First-principles data

When YNi2B2C (I4/mmm) is calculated with GGA-PBEsol, the vL is 6.98 km/s, the shear sound velocity is 3.56 km/s and the Debye characteristic temperature is 536 K. In experiments on it, the Debye temperature is 501 K (single crystal, 77 K, from elastic constants, from ultrasonic single-crystal elastic constants).
We ran r²SCAN+D3 on Nd2Te3 (Pnma) (remark: 4f levels left out) and found that its calculated minimum direct band gap is 0.16 eV. As measured, Nd2Te3 (Th3P4 type, I-43d) has a band gap of 0.6 eV.
We ran r2SCAN meta-GGA on cubic Tl2Cd2(SO4)3 and found that its ΔHf is -1.48 eV/atom.
We ran r²SCAN+U, Reuss's bound, as under hydrostatic pressure on triclinic CuWO4 (P-1) and found that its bulk modulus K is 98 GPa. Experiment gives it a bulk modulus of 139 GPa.
When AgAuTe4 (P2/c) is calculated with SCAN, the shear modulus of a randomly oriented polycrystal is 20.1 GPa, the isotropic Young's modulus is 49.3 GPa, the effective isotropic Poisson ratio is 0.229, the C11 is 61.0 GPa, the C12 is 21.2 GPa and the C13 is 20.6 GPa.
We ran B3LYP on Cs3Bi2Br9 perovskite and found that its calculated minimum direct band gap is 3.79 eV. Experimentally, Cs3Bi2Br9 (P-3m1) has a band gap of 2.5 eV.
We ran HSEsol on diamond-cubic Ge (remark: without LO-TO splitting) and found that its highest phonon wavenumber at q = 0 (without LO–TO splitting) is 307 cm⁻¹. When it is measured, the highest zone-centre phonon is 300 cm⁻¹ (at room temperature, by Raman spectroscopy, on intrinsic Ge).
We ran PET-OMat, harmonic, on a structure that the potential relaxed and DFT didn't on hcp Mg (P63/mmc) (remark: the same as without the splitting, since it has no polar mode) and found that its highest zone-centre mode frequency (LO/TO splitting included) is 246 cm⁻¹.
When Yb2CdS4 (Fd-3m) is calculated with r²SCAN+D3, the volume is 24.2 Å^3/atom. In the lab, it shows a volume of 24.24 Å³/atom (diffraction).
When ZnBr2 (I41/acd) is calculated with GGA-PBE (remark: it relaxed far from the starting structure), the volume is 36.5 Å^3/atom. Measurements on it find a volume of 29.42 Å³/atom (diffraction).
We ran r²SCAN+D4 on NiAs-type MnAs and found that its ΔHf is -0.46 eV/atom. Experiment gives it a formation enthalpy of -57.7 kJ/mol (NiAs type, 298 K).
We ran vdW-DF3-opt2 on WB4 (P63/mmc) and found that its C33 is 974 GPa, its C44 is 152 GPa and its C66 is 218 GPa.
When LiSrBO3 (P21/c) is calculated with PBE0, the ΔHf is -2.75 eV/atom.
When LiFePO4 (Pnma) is calculated with PBEsol+U (remark: of the electrons alone, at long wavelengths, on the crystal relaxed again in that, with a U of 3.5 eV on Fe), the n is 1.80 and the refractive index anisotropy (Δn) is 0.0244. Experiment gives LiFePO4 (Pnma) a refractive index of 1.7 (triphylite, at 589 nm, middle principal value) and a size of the birefringence of 0.008 (triphylite).
We ran revPBE+D3 on CdCl2-type CoCl2 (R-3m) (remark: D3 may have made this false) and found that its ΔHf is -0.70 eV/atom. As measured, it has a formation enthalpy of -74.1 kcal/mol (CdCl2 type, 298 K).
When K4Nb2S11 (Pca21) is calculated with revPBE+D3, the a is 13.003 Å, the unit-cell edge length b is 7.374 Å and the c lattice constant is 17.674 Å. In experiments on K4Nb2S11 (Pca21), a = 13.107, b = 7.471, c = 17.966 Å (293 K, diffraction, on the paper's own axes).
We ran rVV10 on Pb2V2O5(SeO3)2 (P-1) and found that its a is 6.889 Å, its unit-cell edge length b is 7.247 Å, its c lattice constant is 9.939 Å, its angle between the b and c axes is 96.79 degrees, its ∠(a, c) is 92.73 degrees and its angle between the a and b axes is 95.17 degrees.
We ran HSE06, corrected for spin-orbit coupling on Cu2Sb-type Mn2Sb and found that its ΔHf is -0.20 eV/atom. Measurements on it find a formation enthalpy of -7.8 kcal/mol, or -0.113 eV/atom (298 K).
We ran B3LYP on Ni3S2 (R32) and found that its a is 5.787 Å and its c lattice constant is 7.208 Å. Experimentally, it has a = 5.746, c = 7.134 Å (heazelwoodite, rhombohedral).
We ran vdW-DF3-opt2 on Heusler Co2MnSi (Fm-3m) and found that its net magnetic moment μ is 1.25 Bohr magnetons per atom. Experimentally, Co2MnSi (Fm-3m) has a saturation moment per atom of 1.27 μB (full-Heusler, bulk).
We ran HSE06 hybrid DFT on alpha-Ce3Al and found that its spin moment per Ce atom is 1.20 μ_B.
When VAu2 (Cmcm) is calculated with optB88-vdW, the ΔHf is -0.05 eV/atom.
We ran HSE06 hybrid DFT on Sr(OH)2 (Pnma) and found that its volume is 11.9 Å^3/atom.
When beta-SeCl4 is calculated with PBE+D3, the volume is 27.4 Å^3/atom. In the lab, it shows a volume of 27.18 Å³/atom (diffraction).
We ran r²SCAN+D3 on Ba3InS4Cl (I4/mcm) and found that its a is 8.343 Å and its c lattice constant is 14.433 Å. In experiments on Ba3InS4Cl (I4/mcm), a = 8.361, c = 14.381 Å (296 K, diffraction).
We ran HSE06+D3 on Sr2SnSe5 (P21212) and found that its calculated energy gap is 1.76 eV.
We ran MS2 on CTGS (Ca3Ga3TaSi2O14) and found that its ΔHf is -2.71 eV/atom.
When Heusler Pd2TiIn is calculated with HSE06+D3, the net magnetic moment μ is 0.17 Bohr magnetons per atom.
When InF3 (R-3c) is calculated with B3LYP, the ΔHf is -2.73 eV/atom. Experimentally, it has a formation enthalpy of -1189.9 kJ/mol (298 K).
When CsCuZrS3 (Cmcm) is calculated with HSE06+D3, the ΔHf is -1.50 eV/atom.
We ran DD-RSH-CAM with spin-orbit coupling on K4Ge(P2S6)2 (C2/c) (on the r2SCAN+rVV10 structure) and found that its calculated energy gap is 4.19 eV. As measured, K4Ge(P2S6)2 (monoclinic) has a band gap of 3.0 eV (single crystal).
We ran PBE0 on dolomite (CaMg(CO3)2) and found that its high-frequency dielectric constant is 2.57.